crystal  space group  case  theory  remark  result  lab value
SrBiO₂I  #63  -1.5% axial strain in the [100] direction  HSE06@PBE  -  calculated smallest direct gap 4.280 eV  -
FePt₂Cu  #123  -  PBEsol  not the ground state  formation energy -0.15 eV/atom  -
NbVC₂  #166  -  PBE  -  lattice constant a 3.074 Å; lattice constant c 14.90 Å; density 6.858 g/cm³; mean distance to the nearest neighbour 2.147 Å  -
Cs₄V₂S₅  #8  ε_biax = -2.4% in the (010) plane, all other strains zero  PET-OMat-S (machine-learned potential)  -  energy relative to the unstrained cell 3.460 meV/atom; mean in-plane stress, positive in tension -0.524 GPa  -
Cu2InAlO4  P2/m  +1.5% uniaxial strain along [010]  PBEsol  -  lattice constant a 5.388 Å; lattice constant b 3.106 Å; lattice constant c 5.958 Å; density 5.831 g/cm³; mean distance to the nearest neighbour 1.883 Å; shortest distance from Al to its first shell of neighbours 1.894 Å  -
HfTa3C4  Pm-3m  -  PET-OMat-S (machine-learned potential)  -  lowest optical phonon at the zone centre (negative if imaginary) 146.3 cm⁻¹  -
InTe  #12  -  LDA  doubtful: the gap is so narrow that the bands may be crossed or inverted  calculated smallest direct gap 0.136 eV  InTe (I4/mcm): band gap 0.22 eV (polycrystal, optical absorption)
KAlZr₂O₆  #38  -  PBEsol  -  electron effective mass 0.63 m_e  -